GeO2 (space group Ama2); DFT (r2SCAN); volume 16 Å³ per atom [observed: GeO2 (P42/mnm): volume 9.26 Å³/atom (diffraction)]